DFT results

compound & symmetry & theory & remark & ω_max(Γ) [cm⁻¹] & measured \\
\hline
rock-salt gallium phosphide & Fm-3m & GFN1-xTB (tight binding) & without LO-TO splitting & 130 & GaP (F-43m): highest zone-centre phonon 364.2 cm⁻¹ (far-infrared ellipsometry) \\